Relaxed structures from a DFT study of Ce on Ti's site in Pb2ZrTiO6 (R3m)

They can include metastable forms and reference structures, such as a clean host or a free molecule. Learned potentials proposed many of the starting structures, and made any amorphous part.

A periodic cell (1 Ce, 36 O, 12 Pb, 5 Ti and 6 Zr atoms, charge +1, net moment 1 μB), relaxed in HSE06 with forces of up to 0.10 eV/Å left:
60
Lattice="5.7339 -6.621 -4.7477 -2.867 8.2762 -4.7477 5.7339 6.621 4.7477" pbc="T T T"
O 4.154 2.432 -7.902
Ce 2.899 1.655 -6.341
O 2.655 3.62 -5.36
O 5.919 -1.609 -5.314
O 4.541 1.017 -5.09
Pb 6.049 3.197 -5.133
O 4.354 6.045 -5.092
O 4.545 -4.082 -5.007
Pb 0.161 3.613 -4.959
O 7.112 5.942 -5.045
O 1.508 0.869 -4.867
O 1.363 6.001 -4.947
Zr 8.668 4.925 -3.98
Zr 5.698 -0.041 -3.89
Zr 2.969 5.025 -3.914
O 6.972 8.698 -3.071
O 7.149 3.723 -3.005
O 7.301 -1.077 -2.889
O 1.375 4.013 -2.9
Pb 5.888 6.573 -2.919
O 4.124 8.984 -2.927
Pb 5.521 -3.185 -2.755
Pb 0.293 6.669 -2.83
O 4.373 -1.043 -2.704
O 4.37 4.003 -2.736
O 1.316 8.846 -2.748
O 3.063 -3.41 -2.569
Pb 8.171 1.69 -2.611
Pb 2.542 1.75 -2.612
O 8.299 6.246 -2.501
O 2.668 6.554 -2.465
O 5.883 1.455 -2.411
Ti 8.547 -1.709 -1.635
Ti 2.791 -1.569 -1.56
Ti 3.002 8.317 -1.586
Ti 5.633 3.332 -1.526
Ti -0.086 3.355 -1.543
O 8.615 0.218 -0.833
O 2.752 10.031 -0.72
O 2.948 0.084 -0.648
O 5.923 5.003 -0.599
O 1.633 2.711 -0.542
O 7.332 2.721 -0.501
O 4.307 7.608 -0.452
Pb 5.549 0.021 -0.412
Pb 2.632 4.967 -0.379
O 4.389 12.445 -0.381
O 4.53 2.551 -0.283
Pb 8.312 4.969 -0.317
O 1.593 7.699 -0.048
Zr 2.86 1.688 0.8
Zr 8.499 1.712 0.844
Zr 5.606 6.681 0.772
O 7.256 5.586 1.948
O 4.37 5.582 1.992
O 4.348 10.546 1.97
Pb 5.573 3.466 2.07
O 3.024 3.257 2.158
O 5.848 8.18 2.213
Pb 5.472 6.77 4.236

A periodic cell (1 Ce, 36 O, 12 Pb, 5 Ti and 6 Zr atoms, charge +2), relaxed in DD-RSH-CAM with forces of up to 0.11 eV/Å left:
60
Lattice="5.7339 -6.621 -4.7477 -2.867 8.2762 -4.7477 5.7339 6.621 4.7477" pbc="T T T"
O 4.25 2.398 -7.815
Ce 2.98 1.711 -6.165
O 7.057 5.641 -5.369
O 2.625 3.549 -5.256
O 4.259 5.862 -5.27
O 5.857 -1.754 -5.22
O 4.379 0.498 -5.219
O 1.356 5.935 -5.16
Pb 2.977 -1.698 -4.678
Pb 0.003 3.384 -4.705
Pb 5.871 3.489 -4.729
Pb 2.886 8.234 -4.731
Zr 8.585 4.96 -3.982
Zr 5.811 0.073 -3.815
Zr 2.893 4.988 -3.843
O 8.002 7.046 -3.19
O 7.29 8.307 -3.208
O 7.247 -0.977 -2.851
O 7.059 4.133 -2.866
O 4.301 -0.99 -2.811
O 5.742 1.758 -2.801
O 4.366 4.082 -2.837
O 1.28 4.172 -2.835
O 2.785 6.743 -2.791
O 4.296 8.977 -2.823
O 1.562 9.081 -2.819
Pb 5.852 -3.017 -2.496
Pb 8.783 1.725 -2.468
Pb 3.014 1.717 -2.365
Pb 0.28 6.511 -2.413
Pb 5.533 6.568 -2.381
Ti 2.933 -1.671 -1.471
Ti 8.606 -1.608 -1.495
Ti 5.761 3.329 -1.48
Ti 0.037 3.354 -1.458
Ti 2.872 8.304 -1.448
O 2.855 0.038 -0.662
O 8.53 0.023 -0.66
O 1.449 2.422 -0.653
O 4.311 2.464 -0.588
O 6.98 7.373 -0.555
O 10.078 2.445 -0.53
O 7.176 2.505 -0.472
O 5.66 4.892 -0.518
O 4.2 7.42 -0.502
O 1.45 7.467 -0.517
O 4.25 12.484 -0.542
Pb 0.335 0.21 -0.418
O 2.849 9.944 -0.444
Pb 2.895 4.961 0.005
Zr 8.501 1.646 0.768
Zr 2.976 1.677 0.902
Zr 5.738 6.624 0.87
O 8.68 3.287 1.941
O 2.799 3.391 1.855
O 4.229 5.673 1.925
O 7.222 5.668 1.872
O 5.615 8.383 1.876
O 4.304 10.853 1.945
Pb 5.766 3.518 2.257

A periodic cell (1 Ce, 36 O, 12 Pb, 5 Ti and 6 Zr atoms), relaxed in DD-RSH-CAM with forces of up to 0.15 eV/Å left:
60
Lattice="5.7339 -6.621 -4.7477 -2.867 8.2762 -4.7477 5.7339 6.621 4.7477" pbc="T T T"
O 4.25 2.463 -7.809
Ce 2.866 1.663 -6.25
O 5.814 -1.719 -5.289
O 4.48 0.652 -5.283
O 2.878 3.565 -5.292
O 7.148 5.753 -5.341
O 1.42 5.897 -5.269
O 4.303 5.897 -5.279
Pb 2.905 -1.689 -4.681
Pb 5.782 3.38 -4.691
Pb 2.868 8.242 -4.727
Zr 8.604 4.929 -3.895
Zr 5.771 0.032 -3.817
Zr 2.864 4.978 -3.831
O 8.637 6.685 -3.059
O 7.198 9.049 -3.054
O 4.249 -0.913 -2.864
O 7.258 -0.931 -2.854
O 5.746 1.775 -2.87
O 1.326 4.114 -2.872
O 4.404 4.134 -2.866
O 7.079 4.093 -2.878
O 2.867 6.755 -2.851
O 1.522 9.043 -2.866
O 4.218 9.049 -2.86
Pb 5.796 -3.117 -2.395
Pb 8.642 1.675 -2.387
Pb 0.116 6.534 -2.367
Pb 5.584 6.578 -2.369
Pb 2.861 1.631 -2.347
Ti 2.88 -1.663 -1.475
Ti 8.614 -1.631 -1.475
Ti 0.012 3.307 -1.467
Ti 5.735 3.327 -1.48
Ti 2.86 8.267 -1.471
O 2.862 0.016 -0.637
O 8.591 0.034 -0.62
O 1.447 2.454 -0.633
O 4.297 2.456 -0.623
O 7.155 2.516 -0.58
O 10.023 2.515 -0.596
O 4.237 7.415 -0.553
O 2.86 9.917 -0.576
O 4.326 12.361 -0.606
O 5.647 4.907 -0.538
O 6.961 7.306 -0.541
O 1.479 7.416 -0.548
Pb 0.023 0.041 -0.101
Pb 2.854 4.98 0.026
Pb 5.687 9.95 0.066
Zr 2.942 1.687 0.871
Zr 8.539 1.674 0.86
Zr 5.713 6.596 0.927
O 2.84 3.399 1.878
O 8.607 3.417 1.867
O 4.179 5.71 1.896
O 7.234 5.715 1.884
O 5.693 8.366 1.875
O 4.392 10.709 1.863
Pb 5.752 3.343 2.364

A periodic cell (1 Ce, 36 O, 12 Pb, 5 Ti and 6 Zr atoms, charge -2), relaxed in DD-RSH-CAM with forces of up to 0.21 eV/Å left:
60
Lattice="5.7339 -6.621 -4.7477 -2.867 8.2762 -4.7477 5.7339 6.621 4.7477" pbc="T T T"
O 4.366 2.238 -7.84
Ce 2.888 1.664 -6.294
O 7.112 5.625 -5.356
O 5.871 -1.743 -5.298
O 4.407 0.542 -5.295
O 2.928 3.543 -5.296
O 1.378 5.828 -5.301
O 4.301 5.865 -5.229
Pb 5.797 3.518 -4.783
Pb 2.939 -1.685 -4.704
Zr 5.815 0.051 -3.864
Zr 8.585 4.926 -3.916
Zr 2.873 5.001 -3.869
O 8.411 6.69 -3.082
O 7.336 9.246 -3.092
O 4.285 -0.983 -2.913
O 5.652 1.74 -2.859
O 7.13 4.005 -2.854
O 1.337 4.052 -2.887
O 2.799 6.74 -2.853
O 1.555 9.098 -2.884
O 7.275 -0.913 -2.832
O 4.396 4.157 -2.846
O 4.291 8.989 -2.821
Pb 5.718 -3.089 -2.412
Pb 2.951 1.611 -2.374
Pb 8.636 1.731 -2.372
Pb 0.163 6.586 -2.384
Pb 5.55 6.563 -2.359
Ti 5.731 3.326 -1.552
Ti 2.856 -1.668 -1.505
Ti 8.579 -1.625 -1.519
Ti 0.05 3.317 -1.497
Ti 2.867 8.296 -1.546
O 2.968 0.012 -0.686
O 8.657 0.029 -0.589
O 1.387 2.369 -0.625
O 4.296 2.429 -0.581
O 7.128 2.387 -0.565
O 9.979 2.591 -0.649
O 2.883 9.935 -0.573
O 4.28 12.451 -0.622
O 5.692 4.934 -0.545
O 4.205 7.287 -0.525
O 1.454 7.39 -0.525
O 6.927 7.429 -0.549
Pb 5.74 0.093 -0.023
Pb 2.912 5.092 -0.021
Pb 5.67 9.923 0.066
Zr 2.923 1.712 0.831
Zr 8.528 1.677 0.84
Zr 5.7 6.585 0.893
O 4.411 10.763 1.834
O 2.792 3.355 1.909
O 8.568 3.428 1.854
O 4.253 5.613 1.921
O 7.293 5.789 1.852
O 5.616 8.365 1.851
Pb 5.659 3.358 2.346
Pb 5.72 6.667 4.624

A periodic cell (1 Ce, 36 O, 12 Pb, 5 Ti and 6 Zr atoms, charge -2), relaxed in DD-RSH-CAM:
60
Lattice="5.7339 -6.621 -4.7477 -2.867 8.2762 -4.7477 5.7339 6.621 4.7477" pbc="T T T"
O 4.36 2.245 -7.814
Ce 2.878 1.661 -6.276
O 7.101 5.651 -5.363
O 5.819 -1.762 -5.281
O 4.395 0.55 -5.272
O 2.911 3.555 -5.315
O 1.387 5.831 -5.314
O 4.291 5.904 -5.282
Pb 2.911 -1.692 -4.699
Pb 5.787 3.499 -4.742
Zr 8.633 4.944 -3.924
Zr 2.836 5.015 -3.882
Zr 5.79 0.032 -3.847
O 8.423 6.69 -3.066
O 7.366 9.235 -3.092
O 4.274 -0.984 -2.886
O 5.641 1.741 -2.881
O 7.165 3.995 -2.94
O 1.342 4.076 -2.879
O 4.39 4.208 -2.922
O 2.788 6.737 -2.859
O 4.329 8.965 -2.88
O 1.532 9.123 -2.931
O 7.289 -0.896 -2.828
Pb 5.714 -3.094 -2.427
Pb 2.948 1.647 -2.353
Pb 8.612 1.747 -2.384
Pb 0.175 6.612 -2.363
Pb 5.546 6.563 -2.332
Ti 5.74 3.34 -1.558
Ti 2.853 -1.65 -1.505
Ti 8.584 -1.628 -1.491
Ti 0.025 3.314 -1.487
Ti 2.874 8.31 -1.536
O 2.908 -0.002 -0.679
O 9.993 2.553 -0.653
O 8.726 -0.02 -0.596
O 7.205 2.323 -0.572
O 1.366 2.374 -0.616
O 4.206 2.398 -0.598
O 2.918 9.984 -0.596
O 4.281 12.446 -0.618
O 5.737 4.946 -0.522
O 4.223 7.215 -0.485
O 1.403 7.319 -0.52
O 6.932 7.431 -0.528
Pb 5.72 0.137 0.003
Pb 2.916 5.144 -0.031
Pb 5.694 9.914 0.066
Zr 2.889 1.739 0.848
Zr 8.567 1.675 0.842
Zr 5.714 6.584 0.911
O 4.414 10.746 1.846
O 2.779 3.369 1.927
O 8.587 3.411 1.854
O 4.239 5.609 1.913
O 7.291 5.744 1.858
O 5.642 8.373 1.85
Pb 5.665 3.337 2.334
Pb 5.747 6.667 4.628

A periodic cell (1 Ce, 36 O, 12 Pb, 5 Ti and 6 Zr atoms, charge +2), relaxed in DD-RSH-CAM:
60
Lattice="5.7339 -6.621 -4.7477 -2.867 8.2762 -4.7477 5.7339 6.621 4.7477" pbc="T T T"
O 4.085 2.759 -7.853
O 3.121 0.057 -7.79
Ce 2.9 1.609 -6.261
O 2.654 3.536 -5.351
O 5.506 -1.651 -5.311
O 4.788 1.039 -5.309
O 4.358 5.764 -5.332
O 7.195 5.886 -5.327
O 1.392 6.018 -5.261
Pb 5.819 3.333 -4.775
Pb -0.009 3.539 -4.833
Pb 2.909 8.199 -4.786
Zr 8.578 4.915 -3.889
Zr 2.904 4.965 -3.893
Zr 5.708 -0.046 -3.845
O 7.05 8.848 -2.964
O 7.191 -1.133 -2.942
O 4.134 -0.767 -2.86
O 6.005 1.743 -2.869
O 4.29 3.894 -2.926
O 1.254 4.281 -2.932
O 3.046 6.744 -2.906
O 6.989 4.276 -2.784
O 1.378 8.874 -2.787
O 4.117 9.179 -2.834
O 0.216 1.707 -2.701
Pb 5.719 -3.25 -2.528
Pb 8.601 1.643 -2.484
Pb 0.245 6.566 -2.464
Pb 2.796 1.776 -2.4
Pb 5.67 6.524 -2.427
Ti 2.859 -1.618 -1.5
Ti 8.603 -1.649 -1.458
Ti 5.669 3.207 -1.534
Ti -0.069 3.419 -1.517
Ti 3.024 8.26 -1.502
O 8.409 0.03 -0.63
O 2.59 0.055 -0.629
O 4.398 2.193 -0.649
O 1.768 3.094 -0.603
O 4.45 7.651 -0.56
O 4.372 12.221 -0.604
O 10.155 2.43 -0.517
O 7.132 2.712 -0.501
O 4.99 4.865 -0.524
O 1.867 6.81 -0.523
O 7.111 6.992 -0.541
O 2.67 9.769 -0.456
Pb 8.558 4.849 -0.001
Pb 2.876 4.952 0.144
Zr 8.569 1.65 0.849
Zr 2.974 1.64 0.868
Zr 5.712 6.703 0.935
O 3.12 3.466 1.78
O 4.019 5.946 1.827
O 8.719 3.38 1.896
O 7.063 5.507 1.857
O 4.336 10.571 1.881
Pb 5.826 3.378 2.254
Pb 5.756 6.626 4.597

A periodic cell (1 Ce, 36 O, 12 Pb, 5 Ti and 6 Zr atoms, charge +1, net moment 1 μB), relaxed in DD-RSH-CAM:
60
Lattice="5.7339 -6.621 -4.7477 -2.867 8.2762 -4.7477 5.7339 6.621 4.7477" pbc="T T T"
O 4.176 2.424 -7.878
Ce 2.905 1.667 -6.329
O 5.93 -1.645 -5.277
O 2.662 3.598 -5.323
O 4.474 0.949 -5.068
Pb 6.098 3.167 -5.1
O 7.098 5.913 -5.063
O 4.351 6.023 -5.143
O 4.533 -4.087 -5.049
Pb 0.199 3.666 -4.902
O 1.331 5.944 -4.931
Zr 5.706 -0.037 -3.907
Zr 3.016 5.028 -3.911
O 6.984 8.728 -3.09
O 7.2 3.702 -2.993
O 7.33 -1.036 -2.895
O 1.422 4.019 -2.867
Pb 5.926 6.597 -2.943
O 4.147 8.996 -2.886
Pb 0.334 6.693 -2.833
O 1.333 8.862 -2.764
Pb 5.494 -3.165 -2.74
O 4.414 -1.052 -2.657
O 4.4 4.014 -2.743
O 3.069 -3.38 -2.586
Pb 8.156 1.662 -2.579
Pb 2.522 1.76 -2.598
O 8.282 6.271 -2.546
O 2.685 6.572 -2.496
O 5.883 1.46 -2.432
Ti 8.551 -1.738 -1.664
Ti 2.787 -1.572 -1.561
Ti 2.993 8.319 -1.581
Ti 5.636 3.321 -1.509
Ti -0.084 3.362 -1.542
O 8.613 0.21 -0.806
O 2.742 10.021 -0.703
O 2.969 0.062 -0.63
O 1.621 2.667 -0.554
O 5.905 4.974 -0.574
O 7.297 2.696 -0.486
Pb 5.504 0.026 -0.445
Pb 2.609 4.938 -0.39
O 4.25 7.581 -0.432
O 4.367 12.44 -0.431
O 4.505 2.532 -0.328
Pb 8.261 5.008 -0.3
O 7.203 7.443 -0.177
O 1.54 7.692 -0.104
Zr 2.858 1.672 0.799
Zr 5.58 6.696 0.762
Zr 2.948 11.547 0.77
Zr 8.474 1.731 0.868
O 7.281 5.606 1.945
O 4.387 5.581 2.018
O 4.406 10.619 1.959
O 3.021 3.272 2.118
Pb 5.582 3.505 2.122
O 5.844 8.209 2.175
Pb 5.449 6.831 4.25

A periodic cell (36 O, 12 Pb, 6 Ti and 6 Zr atoms), relaxed in HSE06 with forces of up to 0.17 eV/Å left:
60
Lattice="5.7339 -6.621 -4.7477 -2.867 8.2762 -4.7477 5.7339 6.621 4.7477" pbc="T T T"
O 4.24 2.382 -7.616
Ti 2.865 1.651 -6.228
O 5.743 -1.663 -5.329
O 4.257 0.788 -5.312
O 2.891 3.299 -5.325
O 1.401 5.756 -5.324
O 4.285 5.815 -5.319
O 7.14 5.757 -5.324
Pb 5.727 -6.608 -4.746
Pb 2.893 -1.632 -4.738
Pb 5.714 3.316 -4.73
Pb 2.877 8.275 -4.731
Zr 5.756 -0.01 -3.859
Zr 2.856 4.96 -3.859
Zr 8.586 4.977 -3.86
O 4.242 -0.914 -2.877
O 7.27 -0.865 -2.869
O 5.651 1.741 -2.88
O 1.356 4.042 -2.867
O 7.107 4.023 -2.882
O 4.386 4.115 -2.882
O 2.814 6.709 -2.882
O 8.547 6.715 -2.87
O 4.252 8.991 -2.873
O 1.547 9.088 -2.873
O 7.265 9.087 -2.879
Pb 5.734 -3.297 -2.4
Pb 2.939 1.652 -2.415
Pb 8.641 1.711 -2.412
Pb 0.001 6.623 -2.407
Pb 5.7 6.662 -2.416
Ti 2.861 -1.661 -1.482
Ti 8.593 -1.647 -1.475
Ti 0.019 3.302 -1.482
Ti 5.744 3.315 -1.469
Ti 2.856 8.29 -1.477
O 2.911 -0.005 -0.577
O 8.637 -0.014 -0.574
O 1.393 2.45 -0.555
O 4.285 2.515 -0.569
O 7.133 2.451 -0.569
O 10.011 2.505 -0.58
O 5.749 4.962 -0.576
O 4.269 7.417 -0.569
O 1.412 7.475 -0.575
O 7.14 7.481 -0.571
O 2.902 9.92 -0.578
O 4.286 12.448 -0.571
Pb 2.898 4.95 0.016
Pb 5.715 9.941 0.007
Zr 2.863 1.638 0.891
Zr 8.602 1.662 0.889
Zr 5.743 6.626 0.895
O 2.838 3.395 1.868
O 8.56 3.405 1.877
O 4.249 5.682 1.871
O 7.272 5.773 1.872
O 5.656 8.371 1.88
O 4.377 10.732 1.869
Pb 5.702 3.348 2.336

A periodic cell (36 O, 12 Pb, 6 Ti and 6 Zr atoms), relaxed in DD-RSH-CAM with forces of up to 0.13 eV/Å left:
60
Lattice="5.7339 -6.621 -4.7477 -2.867 8.2762 -4.7477 5.7339 6.621 4.7477" pbc="T T T"
Pb 2.854 1.673 -9.472
O 4.226 2.396 -7.628
Ti 2.85 1.667 -6.229
O 5.714 -1.681 -5.331
O 4.277 0.81 -5.326
O 2.859 3.284 -5.333
O 1.417 5.777 -5.334
O 4.302 5.779 -5.335
O 7.15 5.777 -5.332
Pb 2.894 -1.648 -4.729
Pb 5.713 3.342 -4.718
Pb 2.849 8.28 -4.715
Zr 5.741 0.01 -3.858
Zr 2.848 4.964 -3.856
Zr 8.585 4.978 -3.858
O 4.228 -0.903 -2.889
O 7.25 -0.903 -2.887
O 5.698 1.743 -2.883
O 1.336 4.056 -2.881
O 4.367 4.076 -2.895
O 7.085 4.059 -2.885
O 2.858 6.704 -2.901
O 8.59 6.709 -2.882
O 1.507 9.036 -2.885
O 4.226 9.019 -2.877
O 7.248 9.044 -2.882
Pb 5.711 -3.251 -2.382
Pb 2.911 1.679 -2.384
Pb 8.643 1.729 -2.395
Pb -0.029 6.686 -2.378
Pb 5.701 6.659 -2.384
Ti 2.848 -1.656 -1.486
Ti 8.586 -1.642 -1.488
Ti 0.014 3.32 -1.485
Ti 5.741 3.313 -1.476
Ti 2.852 8.292 -1.479
O 2.877 -0.019 -0.586
O 8.605 -0.024 -0.579
O 1.413 2.463 -0.575
O 4.305 2.479 -0.583
O 7.157 2.484 -0.582
O 10.031 2.472 -0.583
O 5.723 4.949 -0.585
O 1.431 7.435 -0.586
O 4.268 7.425 -0.581
O 7.155 7.452 -0.58
O 2.865 9.908 -0.584
O 4.302 12.413 -0.579
Pb 2.889 4.999 0.02
Pb 5.712 9.936 0.028
Zr 2.855 1.665 0.89
Zr 8.593 1.654 0.893
Zr 5.747 6.621 0.888
O 2.88 3.399 1.861
O 8.605 3.398 1.863
O 4.234 5.711 1.866
O 7.252 5.731 1.87
O 5.704 8.361 1.863
O 4.356 10.684 1.866
Pb 5.686 3.363 2.35

A periodic cell (1 Ce, 36 O, 12 Pb, 5 Ti and 6 Zr atoms, charge -1, net moment 1 μB), relaxed in HSE06 with forces of up to 0.15 eV/Å left:
60
Lattice="5.7339 -6.621 -4.7477 -2.867 8.2762 -4.7477 5.7339 6.621 4.7477" pbc="T T T"
O 1.695 2.791 -7.883
O 4.49 2.073 -7.847
Ce 2.853 1.671 -6.198
O 7.074 5.583 -5.395
O 4.438 0.357 -5.327
O 3.134 3.691 -5.32
O 1.381 5.823 -5.266
O 5.977 -1.799 -5.226
O 4.298 6.06 -5.213
Pb 5.729 3.428 -4.755
Pb 2.958 -1.684 -4.748
Zr 5.793 0.021 -3.85
Zr 8.583 4.941 -3.909
Zr 2.836 4.992 -3.832
O 8.228 6.678 -3.108
O 4.303 -0.995 -2.896
O 7.34 -0.828 -2.853
O 5.577 1.743 -2.873
O 1.385 3.974 -2.871
O 7.124 3.97 -2.872
O 4.438 4.214 -2.872
O 2.786 6.782 -2.859
O 1.634 9.201 -2.898
O 4.367 8.937 -2.82
Pb 5.735 -3.172 -2.465
Pb 0.05 6.62 -2.458
Pb 2.928 1.6 -2.405
Pb 8.69 1.716 -2.442
Pb 5.614 6.579 -2.432
Ti 2.872 -1.669 -1.495
Ti 8.583 -1.622 -1.479
Ti 0.041 3.321 -1.47
Ti 5.744 3.316 -1.493
Ti 2.865 8.246 -1.469
O 3.054 0.033 -0.691
O 8.759 0.039 -0.604
O 1.366 2.301 -0.612
O 7.085 2.417 -0.559
O 4.228 2.552 -0.626
O 9.917 2.677 -0.645
O 1.372 7.543 -0.586
O 6.721 7.487 -0.555
O 3.002 9.916 -0.569
O 4.276 12.495 -0.569
O 5.735 4.902 -0.541
O 4.081 7.295 -0.484
Pb 5.764 -0.023 -0.023
Pb 2.881 4.951 -0.008
Pb 5.636 9.907 0.034
Zr 2.924 1.657 0.839
Zr 8.573 1.691 0.848
Zr 5.711 6.571 0.922
O 2.672 3.342 1.884
O 8.521 3.427 1.889
O 4.248 5.552 1.885
O 7.302 5.842 1.884
O 5.492 8.357 1.868
O 4.427 10.859 1.883
Pb 5.693 3.294 2.313
Pb 5.749 6.636 4.632

A periodic cell (1 Ce, 36 O, 12 Pb, 5 Ti and 6 Zr atoms, charge -2), relaxed in HSE06:
60
Lattice="5.7339 -6.621 -4.7477 -2.867 8.2762 -4.7477 5.7339 6.621 4.7477" pbc="T T T"
O 1.742 2.765 -7.866
O 4.455 2.1 -7.8
Ce 2.869 1.655 -6.31
O 7.08 5.582 -5.364
O 4.339 0.482 -5.28
O 3.026 3.543 -5.32
O 1.347 5.766 -5.285
O 5.882 -1.787 -5.219
O 4.274 5.975 -5.243
Pb 5.787 3.431 -4.749
Zr 5.773 0.015 -3.857
Zr 2.844 5.011 -3.877
Zr 8.63 4.954 -3.923
O 8.252 6.69 -3.06
O 4.285 -1.019 -2.87
O 5.581 1.728 -2.876
O 7.218 3.913 -2.918
O 1.401 4.002 -2.854
O -1.278 4.23 -2.881
O 4.416 4.22 -2.906
O 1.581 9.176 -2.926
O 7.327 -0.824 -2.82
O 2.761 6.731 -2.844
O 4.414 8.891 -2.846
Pb 5.73 -3.125 -2.469
Pb 2.936 1.69 -2.386
Pb 8.574 1.75 -2.436
Pb 5.55 6.585 -2.404
Pb 0.172 6.674 -2.432
Ti 2.869 -1.632 -1.5
Ti 8.586 -1.642 -1.468
Ti 0.003 3.329 -1.477
Ti 5.744 3.354 -1.542
Ti 2.89 8.314 -1.532
O 2.974 0.004 -0.667
O 9.928 2.619 -0.667
O 8.816 -0.041 -0.556
O 7.147 2.242 -0.553
O 1.305 2.301 -0.574
O 4.177 2.467 -0.586
O 3.004 9.961 -0.561
O 4.241 12.518 -0.598
O 5.844 4.935 -0.509
O 4.171 7.153 -0.47
O 1.365 7.391 -0.521
O 6.867 7.539 -0.545
Pb 2.875 5.142 -0.054
Pb 5.735 0.151 -0.039
Pb 8.603 4.936 0.021
Pb 5.694 9.937 0.044
Zr 2.89 1.734 0.844
Zr 8.581 1.676 0.836
Zr 5.697 6.6 0.9
O 8.505 3.403 1.859
O 4.288 5.527 1.917
O 7.302 5.809 1.861
O 5.563 8.375 1.858
O 2.665 3.336 1.958
Pb 5.69 3.372 2.297
Pb 5.75 6.67 4.554

A periodic cell (1 Ce, 36 O, 12 Pb, 5 Ti and 6 Zr atoms, charge -1, net moment 1 μB), relaxed in DD-RSH-CAM with forces of up to 0.19 eV/Å left:
60
Lattice="5.7339 -6.621 -4.7477 -2.867 8.2762 -4.7477 5.7339 6.621 4.7477" pbc="T T T"
O 4.441 2.168 -7.854
O 1.637 2.711 -7.885
Ce 2.852 1.672 -6.192
O 7.096 5.623 -5.396
O 5.922 -1.785 -5.254
O 4.487 0.427 -5.309
O 3.035 3.705 -5.322
O 1.393 5.87 -5.27
O 4.308 6.015 -5.246
Pb 2.992 -1.703 -4.719
Pb 5.729 3.46 -4.72
Pb 2.898 8.239 -4.741
Zr 8.586 4.94 -3.919
Zr 5.801 0.033 -3.83
Zr 2.821 4.992 -3.822
O 8.346 6.674 -3.111
O 4.293 -0.96 -2.889
O 7.336 -0.865 -2.864
O 5.633 1.76 -2.879
O 1.349 4.016 -2.876
O 7.086 4.014 -2.901
O 4.419 4.193 -2.88
O 2.8 6.789 -2.869
O 4.319 8.969 -2.86
O 1.603 9.148 -2.902
Pb 5.731 -3.149 -2.414
Pb 2.933 1.585 -2.357
Pb 8.699 1.727 -2.408
Pb 0.058 6.615 -2.404
Pb 5.596 6.575 -2.384
Ti 2.868 -1.676 -1.494
Ti 8.584 -1.613 -1.49
Ti 0.05 3.317 -1.478
Ti 5.743 3.32 -1.498
Ti 2.856 8.242 -1.478
O 2.986 0.025 -0.69
O 8.709 0.045 -0.621
O 1.403 2.351 -0.637
O 4.264 2.505 -0.644
O 7.126 2.471 -0.589
O 9.955 2.631 -0.646
O 5.687 4.896 -0.551
O 6.745 7.414 -0.558
O 1.412 7.486 -0.587
O 2.952 9.915 -0.593
O 4.288 12.444 -0.597
O 4.121 7.337 -0.52
Pb 0.021 0.025 -0.068
Pb 2.871 4.961 0.021
Pb 5.615 9.878 0.052
Zr 2.931 1.665 0.84
Zr 8.565 1.688 0.844
Zr 5.723 6.555 0.932
O 2.742 3.36 1.864
O 8.576 3.439 1.866
O 4.226 5.583 1.882
O 7.291 5.792 1.878
O 5.549 8.349 1.86
O 4.4 10.778 1.851
Pb 5.677 3.299 2.341

A periodic cell (1 Ce, 36 O, 12 Pb, 5 Ti and 6 Zr atoms, charge -2), relaxed in DD-RSH-CAM with forces of up to 0.14 eV/Å left:
60
Lattice="5.7339 -6.621 -4.7477 -2.867 8.2762 -4.7477 5.7339 6.621 4.7477" pbc="T T T"
O 4.472 2.077 -7.851
O 1.71 2.774 -7.888
Ce 2.866 1.652 -6.198
O 7.078 5.575 -5.407
O 4.468 0.368 -5.327
O 3.039 3.701 -5.348
O 1.366 5.845 -5.283
O 5.975 -1.787 -5.244
O 4.302 6.033 -5.239
Pb 2.954 -1.727 -4.726
Pb 5.75 3.479 -4.746
Zr 8.615 4.947 -3.937
Zr 2.815 5.02 -3.857
Zr 5.797 0.01 -3.848
O 8.266 6.663 -3.107
O 7.177 3.941 -2.95
O 4.286 -0.991 -2.906
O 5.586 1.724 -2.874
O 1.388 3.996 -2.867
O 4.409 4.228 -2.93
O 1.622 9.177 -2.892
O 7.359 -0.815 -2.844
O 2.782 6.789 -2.848
O 4.349 8.93 -2.826
Pb 5.704 -3.194 -2.459
Pb 8.61 1.755 -2.38
Pb 0.067 6.603 -2.428
Pb 5.59 6.567 -2.378
Pb 2.97 1.651 -2.345
Ti 5.737 3.349 -1.564
Ti 2.873 -1.649 -1.506
Ti 8.574 -1.614 -1.482
Ti 0.044 3.309 -1.474
Ti 2.856 8.242 -1.469
O 2.999 0.017 -0.696
O 8.787 -0.004 -0.575
O 1.341 2.312 -0.594
O 4.158 2.498 -0.588
O 9.95 2.671 -0.637
O 1.386 7.531 -0.579
O 2.997 9.915 -0.599
O 4.269 12.482 -0.615
O 7.177 2.319 -0.545
O 5.709 4.97 -0.539
O 4.087 7.316 -0.491
O 6.709 7.525 -0.543
Pb 5.772 0.067 0.008
Pb 2.912 4.94 0.013
Pb 5.647 9.869 0.06
Zr 2.918 1.666 0.855
Zr 8.565 1.675 0.858
Zr 5.716 6.57 0.928
O 2.672 3.347 1.886
O 8.552 3.428 1.867
O 4.256 5.533 1.891
O 7.293 5.798 1.862
O 5.537 8.375 1.872
O 4.438 10.845 1.865
Pb 5.69 3.332 2.318
Pb 5.744 6.655 4.656
